First-principles data

Crystal; Space group; Case; Functional; Calculated band gap [eV]; observed
AlB2-type MgB2; -; (10-11) face, 10.6 Å film; rMS-RPBEl; 0.00; bulk MgB2 (P6/mmm): band gap = 0 eV (a metal, no gap)
V5GaAl2; -; (100)-oriented film, about 9 Å thick ({110} on the underlying tetragonal axes), with Mg for the outermost Al; HSE; 0.00; -
GdCo2B2; -; (101)-oriented film, about 10 Å thick, with Ir for the outermost Co; HSE; 0.00; -
tetragonal CoIn2; I4/mcm, no. 140; (101) face, 10.5 Å film; GGA-PBEsol; 0.00; -
MgCd4S3Se2; R3m; (11-20) surface, 8.3 Å film; MS0; 2.15; -
TaPd6Cu5; -; (010)-oriented film, about 12 Å thick ({110} on the underlying tetragonal axes), with Ag for the outermost Cu; HISS; 0.00; -
rhombohedral Co2NiCu; R3m, no. 160; (11-20) face, 4.9 Å film; HSE; 0.00; -
hexagonal TaRu3; P6_3/mmc, no. 194; (0001) face, 4.3 Å film; PBEsol+DMFT; 0.00; -
rhombohedral ordered Mg0.4Cd0.6Se0.6Te0.4; R3m, no. 160; -; HSE; 1.24; -
monoclinic ordered InP0.6Sb0.4; C2, no. 5; (100) face, 19.4 Å film; HSE; 1.30; -
orthorhombic CsH2I; Pmmn, no. 59; (010) face, 11.1 Å film; GGA-PBEsol; 4.03; -
orthorhombic Sc2Te3; Immm, no. 71; (010) face, 11.5 Å film; vdW-DF-cx; 0.66; -
rhombohedral ordered Sn1.5Si0.5S3; R3, no. 146; -; QSGW; 1.62; -
monoclinic PdAu6In2; C2/m, no. 12; (010) face, 4.1 Å film; HSE; 0.00; -
Heusler TiPd2Sn; Fm-3m, no. 225; (110) face, 6.8 Å film; r²SCAN; 0.00; -
CdZn2Se3; Cc; (010) surface, 18.4 Å film; DFT-LDA; 1.09; -
tetragonal RuCoNi; I4mm, no. 107; (100) face, 10.2 Å film; HSE03; 0.00; -
chalcopyrite CuGaSe2; I-42d, no. 122; (110) face, 7.9 Å film; HSEsol; 2.08; bulk CuGaSe2 (chalcopyrite, I-42d): band gap = 1.68 eV
tetragonal CuIn2AsSe2; I-4m2, no. 119; (100) face, 6.3 Å film; GAM; 0.00; -
Ni2CuAl2; P3m1; (11-20) surface, 4.0 Å film; GGA-PBEsol; 0.00; -
cubic AgAl; Fd-3m, no. 227; (001) face, 6.0 Å film; MS-PBEl; 0.00; -
monoclinic Mg3Au2In4; C2/m, no. 12; -; GGA-PBEsol; 0.00; -
W2CoRuCu3Ni; C2/m; -; r2SCAN+rVV10; 0.00; -
tetragonal FePd4; I4/m, no. 87; (110) face, 12.9 Å film; GGA-PBEsol; 0.00; -